Simulation summary

nickel hexathiohypodiphosphate (C2/m, no. 12), +1% biaxial strain in the (001) plane
functional: PBE+D3(BJ)
volume: 17.9 Å³/atom

rock-salt yttrium monoselenide (Fm-3m, no. 225), at 4 GPa
functional: PW91
volume: 22.9 Å³/atom
expt.: YSe (Fm-3m) at ambient pressure: volume 23.19 Å³/atom (diffraction)

ordered Sn0.25Ge0.125Si0.625 (Cm, no. 8)
functional: GGA-PBEsol
volume: 23.5 Å³/atom

ordered Mg0.5Zn0.5Te0.25Se0.75 (Fmm2, no. 42), +0.75% biaxial strain in the (001) plane
functional: GGA-PBE
volume: 27.0 Å³/atom

Hf2N2O (C2/c, no. 15), -1% biaxial strain in the (001) plane
functional: GGA-PBEsol
volume: 12.1 Å³/atom

ordered GaP0.5As0.25Sb0.25 (Pmm2, no. 25), +2% biaxial strain in the (100) plane
functional: GFN1-xTB (tight binding)
volume: 25.0 Å³/atom

ordered Hf1.5Ti0.5AlC (P3m1, no. 156), +0.75% biaxial strain in the (10-10) plane
functional: GGA-PBEsol
volume: 15.9 Å³/atom

GaN4Sc2Y (R-3m, no. 166)
functional: r2SCAN meta-GGA
volume: 11.7 Å³/atom

ordered Zn0.5Hg0.5Se0.5Te0.5 (Pmm2, no. 25), +3% biaxial strain in the (001) plane
functional: DFT-LDA
volume: 28.1 Å³/atom

Ca3Ni3Sr4 (P63mc, no. 186)
functional: GGA-PBE
volume: 31.8 Å³/atom

Lu2Sc2Si3 (P-6m2, no. 187)
functional: MACE-MPA-0 (machine-learned potential)
volume: 25.2 Å³/atom

2H-gallium monophosphide
functional: PET-MAD-S 1.6+D3(BJ) (machine-learned potential)
volume: 19.9 Å³/atom
expt.: GaP (F-43m): volume 20.24 Å³/atom (diffraction)

Pd3Rb2Se4 (Fddd, no. 70), +1% uniaxial strain along [010]
functional: PET-MAD-S 1.6 (machine-learned potential)
volume: 27.4 Å³/atom

orthorhombic SnTi3
functional: PET-OMat-S (machine-learned potential)
volume: 18.0 Å³/atom

titanium(IV) oxide(B), +1.2% uniaxial strain along [010]
functional: SevenNet-0 (machine-learned potential)
volume: 12.3 Å³/atom
expt.: unstrained TiO2 (P42/mnm): volume 10.38 Å³/atom (diffraction)

CsCl-type ruthenium monoaluminide
functional: GGA-PBE
volume: 13.5 Å³/atom
expt.: volume 13.39 Å³/atom (diffraction)

AlAs2CuGe (Pmmm, no. 47)
functional: GGA-PBE
volume: 20.4 Å³/atom

EuSrTi2O6 (I-42m), +2% biaxial strain in the (100) plane
functional: GGA-PBEsol
volume: 12.0 Å³/atom

Cu5In3O4 (Pm, no. 6), at 1.5 GPa
functional: MACE-MPA-0 (machine-learned potential)
volume: 15.6 Å³/atom

AuInO (Cmme, no. 67)
functional: MACE-MPA-0 (machine-learned potential)
volume: 21.6 Å³/atom

Pb2TeS (R-3m)
functional: CHGNet 0.3.0 (machine-learned potential)
volume: 31.0 Å³/atom

beryllium (P42/mnm, no. 136)
functional: PET-OMAD-S (machine-learned potential)
volume: 7.9 Å³/atom
expt.: Be (P63/mmc): volume 8.11 Å³/atom (diffraction)

monoclinic zirconium(IV) oxide (P21/c, no. 14), +1.6% biaxial strain in the (010) plane
functional: MACE-MPA-0 (machine-learned potential)
volume: 12.5 Å³/atom
expt.: unstrained ZrO2 (P21/c): volume 11.70 Å³/atom (diffraction)

GdNi4P2 (P42/mnm, no. 136)
functional: PBE+U
volume: 13.1 Å³/atom